* rhombohedral ordered Ta0.25Nb0.75N in R-3m, at 4.5 GPa: PBEsol mean atomic volume 10.4 A^3/atom
* BaSrSnTiO6 in Pmmm, +0.5% uniaxial strain along [001]: PBEsol lattice parameter along the a axis 4.025 Å, cell length b 5.662 Å, cell length c 5.720 Å, crystallographic density D_x 6.211 g/cm³, avg. NN distance r_NN 2.148 Å, minimum distance from Sr to its nearest neighbors 2.822 Å
* hexagonal ordered PdCoGe0.5Si0.5 in P-6m2: LDA (remark: not the ground state) mean atomic volume 12.3 A^3/atom
* AuPd4In3 in P-6m2: PBEsol crystallographic density D_x 11.09 g/cm³, avg. NN distance r_NN 2.776 Å, lattice parameter along the a axis 2.978 Å, cell length c 18.86 Å, average distance from the Pd site to its 12 nearest neighbors 2.866 Å
* hexagonal intermetallic CoPd in P-6m2: PBE crystallographic density D_x 10.23 g/cm³, avg. NN distance r_NN 2.636 Å, lattice parameter along the a axis 2.699 Å, cell length c 4.253 Å, average distance from the Pd site to its 12 nearest neighbors 2.668 Å
* CuAlI4, sheet, +1% biaxial strain in its plane: GLLB-SC theoretical bandgap energy 2.18 eV
* InGaAlP3 in Cm, Cm order with 57% unlike pairs: PBE theoretical bandgap energy 1.45 eV
* trigonal cobalt iridium silicide CoIr2Si6 in P-3m1, -2% uniaxial strain along [1-100]: PBE density of states within about 0.2 eV of the Fermi energy 0.330 states/eV per atom, E(ε) − E(0) 2.251 meV atom⁻¹, uniaxial stress (+ tensile, − compressive) -2.417 GPa
* rhombohedral scandium gallium oxide ScGaO3 in R32, +1.2% biaxial strain in the (0001) plane: PBE lattice parameter along the a axis 5.263 Å, cell length c 13.95 Å, crystallographic density D_x 4.844 g/cm³, avg. NN distance r_NN 2.025 Å, minimum distance from O to its nearest neighbors 1.999 Å, longest O bond length in the first coordination shell 2.231 Å
* tetragonal Bi2O2Se in I4/mmm, +1.2% biaxial strain in the (110) plane: PBEsol lattice parameter along the a axis 3.885 Å, cell length c 12.29 Å, crystallographic density D_x 9.470 g/cm³, avg. NN distance r_NN 2.510 Å, minimum distance from O to its nearest neighbors 2.322 Å, longest O bond length in the first coordination shell 2.322 Å; vs expt.: unstrained Bi2O2Se (tetragonal layered, I4/mmm): a = 3.88, c = 12.16 Å
* orthorhombic ordered Zr0.5Ti0.5WSi2 in Pmm2, at 16 GPa: LDA theoretical bandgap energy 0.00 eV
* cubic ordered HgSe0.75S0.25 in P-43m, -2.4% biaxial strain in the (001) plane: PBE+D3(BJ) E(ε) − E(0) 3.448 meV atom⁻¹, average in-plane stress (tensile positive) -0.825 GPa
* rhombohedral intermetallic Zr3Co8Al in R3m, -1.2% uniaxial strain along [0001]: PBE density of states within about 0.4 eV of the Fermi energy 1.284 states/eV per atom, degree of spin polarisation around E_F -33.91 %, largest local magnetic moment (spin contribution) 0.847 μB, E(ε) − E(0) 1.087 meV atom⁻¹, uniaxial stress (+ tensile, − compressive) -1.945 GPa
* rhombohedral ordered AlP0.5Sb0.5 in R3m: r2SCAN lowest Γ-point phonon frequency excluding acoustic modes (imaginary reported as negative) 79.03 cm-1
* orthorhombic Cu2Li2NCl in Immm, +1.5% biaxial strain in the (010) plane: PBEsol longest Li bond length in the first coordination shell 2.027 Å, relative change in the (010) interplanar spacing -0.779 %
* orthorhombic CSi7 in Pmm2: PBEsol crystallographic density D_x 2.528 g/cm³, avg. NN distance r_NN 2.131 Å, lattice parameter along the a axis 3.614 Å, cell length b 7.355 Å, cell length c 5.155 Å, average distance from the C site to its 4 nearest neighbors 1.993 Å
* ScGe2SbTe5 in P3m1: LDA direction-averaged hole mass m_h (harmonic mean) 0.141 m_0
* trigonal Al3NP2 in P3m1, on the lattice of Ga3NP2: PBE avg. NN distance r_NN 2.163 Å, average distance from the Al site to the atoms in its nearest-neighbour shell 2.245 Å
* CdHgZnSe3 in P3m1: SCAN (remark: doubtful: it includes the strain energy of another functional's geometry) ΔH_f -0.54 eV/atom
* orthorhombic ordered Ba0.5Sr0.5ZrO3 in Pmm2: r2SCAN mean atomic volume 14.6 A^3/atom
* In3Ga4As3Sb4 in R3m, +3% uniaxial strain along [0001], other dimensions held: MACE-MPA-0+D3(BJ) (machine-learned potential) E(ε) − E(0) 7.680 meV atom⁻¹, uniaxial stress (+ tensile, − compressive) 2.785 GPa
* InTe in Fm-3m, +1% biaxial strain in the (001) plane, other dimensions held: revPBE density of states within about 0.2 eV of the Fermi energy 0.445 states/eV per atom
* Cr2VAs2I2 in C2/m, -2% biaxial strain in the (001) plane: PBEsol (remark: doubtful: the run may have ended in a false, metastable or unconverged electronic or spin state) magnetic moment 1.05 μB/atom
* trigonal Zr2N2S in P-3m1, +2.4% biaxial strain in the (11-20) plane: r2SCAN theoretical bandgap energy 0.87 eV; vs expt.: Zr2N2S (P63/mmc): optical gap = 2.9 eV (film, nanostructure, 99 nm, ellipsometry)
* AlTaO4 in P-4m2: r2SCAN (remark: doubtful) direction-averaged hole mass m_h (harmonic mean) 1.038 m_0
* LiInV2O7 in C2: PBE+U lattice parameter along the a axis 7.149 Å, cell length b 8.766 Å, cell length c 5.063 Å, β (conventional cell) 105.2 °
* rhombohedral intermetallic Mg2LaNi9 in R-3m: r2SCAN+rVV10 (remark: doubtful) magnetic moment 0.26 μB/atom
* tetragonal rubidium indium sulfide RbInS2 in I-42d: HSE06@PBE theoretical bandgap energy 2.85 eV
* monoclinic ordered Mg0.25Zn0.75O in Cc, -2% biaxial strain in the (001) plane: GLLB-SC average electron effective mass 0.30 m_0
* A15 V3Ge in Pm-3n: SevenNet-0 (machine-learned potential) ΔH_f -0.34 eV/atom; vs expt.: formation enthalpy = -141.2 kJ/mol (cubic, 298 K)
* ScAlSb2 in P3m1: PET-OMat-S (machine-learned potential) bulk elastic modulus 42 GPa
* Mg2SnGeO6 in R3: LDA ΔH_f -2.47 eV/atom